Computed values

Formula	Symmetry	Functional	V/N [Å3/atom]	measured
monoclinic Sc2V3Si4 (scandium vanadium silicide)	No. 14	r2SCAN	15	-
Fe2P2O7	P21/c	r2SCAN+U	11	volume = 11.11 Å³/atom (298 K, diffraction)
Sr2ZnGe2O7	P-421m	HSE06	15	volume = 14.75 Å³/atom (diffraction)
hexagonal BaTiO3	No. 194	r2SCANh	13	volume = 13.21 Å³/atom (296 K, diffraction)